* CsRbCd$_{2}$SbBi in Pma2, #28, 2 + 2 superlattice: r2SCAN mean Cs–neighbor distance (9 nearest neighbors) 3.919 Å
* SrCuGaN in P4/nmm, #129: r2SCAN formation enthalpy -0.5 eV per atom
* YPt2Ge in P63/mmc: PET-OMat-S (machine-learned potential) bulk modulus K 136 GPa
* Janus SnSeS in P3m1, #156, 1 + 1 superlattice: HSE06+D3 computed E$_{gap}$ 1.7 eV [experiment: SnSeS (alloy, P-3m1): band gap = 1.59 eV (nanostructure, diffuse reflectance)]